{"formula": "CaF2", "sg": "Fm-3m", "xc": "PBEsol", "ε(0)": 8, "measured": "static permittivity 6.8 (fluorite)"}
{"formula": "Al2CuPt", "sg": "P-3m1", "xc": "PBEsol", "lowest zone-center optical phonon frequency (negative if imaginary) [cm^-1]": 131.7}
{"formula": "Ta2O5", "sg": "Cmmm", "case": "at 2.5 GPa", "xc": "PBEsol", "mean atomic volume [Å³/atom]": 14, "measured": "Ta2O5 (Pmmm) at ambient pressure: volume 12.73 Å³/atom (diffraction)"}
{"formula": "VTaO4", "sg": "Cmmm", "xc": "r2SCAN", "density of electronic states g(E) within roughly 0.2 eV on either side of the Fermi level [states/eV per atom]": 0.342, "near-E_F spin polarization [%]": 96.98, "max. atomic spin moment m_s [Bohr magnetons]": 1.479}
{"formula": "GaNi2Fe6Lu3", "sg": "P63/mmc", "xc": "PBE", "heat of formation [eV/atom]": -0.2}
{"formula": "ScLu2AlO6", "sg": "R3", "xc": "SevenNet-l3i5 (machine-learned potential)", "mean atomic volume [Å³/atom]": 12}
{"formula": "AlInP2", "sg": "R3m", "case": "+2.4% uniaxial strain along [11-20]", "xc": "HSE03", "theoretical E_g^dir [eV]": 1.953, "measured": "Al0.5In0.5P (alloy, F-43m): smallest direct gap 2.69 eV (film, 5 K)"}
{"formula": "AlBiLa2O6", "sg": "P4/mmm", "xc": "MACE-MPA-0 (machine-learned potential)", "heat of formation [eV/atom]": -2.5}
{"formula": "In4AsPSb2", "sg": "Pm", "case": "+2% uniaxial strain along [100]", "xc": "PBE", "mean atomic volume [Å³/atom]": 32}
{"formula": "AuLi2Ge", "sg": "F-43m", "xc": "PBEsol+D3(BJ)", "density of electronic states g(E) within roughly 0.2 eV on either side of the Fermi level [states/eV per atom]": 0.245, "Fermi velocity averaged over the Fermi surface [10⁵ m/s]": 10.07}
{"formula": "KBSi2O6", "sg": "P212121", "case": "-3% uniaxial strain along [001]", "xc": "PBEsol", "mean atomic volume [Å³/atom]": 12, "measured": "unstrained KBSi2O6 (P212121): volume 12.23 Å³/atom (diffraction)"}
{"formula": "NiHfSi2", "sg": "Pmn21", "case": "-1.5% uniaxial strain along [100]", "xc": "PBE", "cell parameter a [angstrom]": 3.808, "lattice parameter b [angstrom]": 5.745, "length of lattice vector c [angstrom]": 5.186, "mass density [g/cc]": 8.589, "⟨d_NN⟩ [angstrom]": 2.454, "distance from nickel to the closest atom in its first coordination shell [angstrom]": 2.362}
{"formula": "matlockite-type SrFCl", "sg": "P4/nmm", "case": "+1.2% biaxial strain in the (001) plane", "xc": "HSE06@PBE", "theoretical E_g^dir [eV]": 7.378}
{"formula": "MgO", "sg": "Pm-3n", "xc": "PBEsol", "heat of formation [eV/atom]": -2.6, "measured": "MgO (Fm-3m): formation enthalpy -601.5 kJ/mol (298.15 K)"}
{"formula": "Al3Ga4P7", "sg": "R3m", "case": "+1% biaxial strain in the (0001) plane", "xc": "GFN1-xTB (tight binding)", "E_strain [meV per atom]": 2.049, "mean biaxial stress (tension positive) [GPa]": 1.465}
{"formula": "Zn2CdS2Te", "sg": "Imm2", "xc": "PBE", "lowest zone-center optical phonon frequency (negative if imaginary) [cm^-1]": 47.23}
{"formula": "CdZnSnO4", "sg": "Pmc21", "case": "at 8 GPa", "xc": "PBE", "remark": "doubtful", "hole eff. mass (directional harmonic avg.) [m0]": 3.402}
{"formula": "face-centered cubic Ru", "xc": "SevenNet-l3i5 (machine-learned potential)", "K_0 [GPa]": 318, "measured": "Ru (P63/mmc): bulk modulus 320.8 GPa (300 K)"}
{"formula": "Si7C4Ge3", "sg": "Cm", "xc": "PBE+D3", "density of electronic states g(E) within roughly 0.4 eV on either side of the Fermi level [states/eV per atom]": 0.128}
{"formula": "MoMn2Si", "sg": "Fm-3m", "xc": "PET-OMat-S (machine-learned potential)", "remark": "without LO-TO splitting", "highest Γ-point phonon frequency [cm^-1]": 320}
{"formula": "Cs2ClI", "sg": "R-3m", "xc": "RPBE", "mean atomic volume [Å³/atom]": 57}
{"formula": "InCu2ScO4", "sg": "P-3m1", "case": "+2% biaxial strain in the (0001) plane, other dimensions held", "xc": "PBEsol", "⟨d_NN⟩ [angstrom]": 1.911, "distance from scandium to the closest atom in its first coordination shell [angstrom]": 2.151, "maximum first-shell bond length around scandium [angstrom]": 2.151}
{"formula": "SnMn", "sg": "P213", "case": "on the lattice of MnGe", "xc": "PBEsol", "near-E_F spin polarization [%]": 4.59, "max. atomic spin moment m_s [Bohr magnetons]": 1.703}
{"formula": "HfTi3O8", "sg": "Pm", "case": "+2% biaxial strain in the (001) plane, other dimensions held", "xc": "SCAN", "electron effective mass [m0]": 1.21}
{"formula": "SnSi2O6", "sg": "C222", "xc": "r2SCAN", "mass density [g/cc]": 3.101, "⟨d_NN⟩ [angstrom]": 1.645, "cell parameter a [angstrom]": 5.188, "lattice parameter b [angstrom]": 9.539, "length of lattice vector c [angstrom]": 5.863, "mean distance d_avg of the 4 nearest atoms from the Sn site [angstrom]": 1.921}
{"formula": "VWSe4", "case": "sheet, +4% biaxial strain in its plane", "xc": "PBEsol", "workfunction [eV]": 5.5}
{"formula": "diamond-cubic Si", "case": "at 1.5 GPa", "xc": "LDA", "theoretical band gap [eV]": 0.4, "measured": "Si (diamond cubic, Fd-3m) at ambient pressure: band gap 1.1 eV"}
{"formula": "wurtzite GaN", "sg": "P63mc", "xc": "GW (G0W0@PBEsol)", "theoretical band gap [eV]": 3.2, "measured": "band gap 3.39 eV (2H, 300 K)"}
{"formula": "D022 Pd3Ta", "xc": "PBE", "heat of formation [eV/atom]": -0.5, "measured": "formation enthalpy -144.4 kJ/mol (direct synthesis calorimetry at 1473 K)"}
{"formula": "beta-SrSi2", "sg": "I41/amd", "xc": "revTPSS", "theoretical band gap [eV]": 0.0, "measured": "SrSi2 (SrSi2 type, P4332): band gap 0.04 eV (thermal gap from carrier density at 180-300 K, Hall carrier density)"}
{"formula": "Sn4C3Ge", "sg": "P-4m2", "xc": "r2SCAN", "density of electronic states g(E) within roughly 0.2 eV on either side of the Fermi level [states/eV per atom]": 0.142}
{"formula": "Cd8SSeTe6", "sg": "Pmm2", "case": "+0.5% biaxial strain in the (100) plane", "xc": "HSE06@PBE", "theoretical band gap [eV]": 1.1}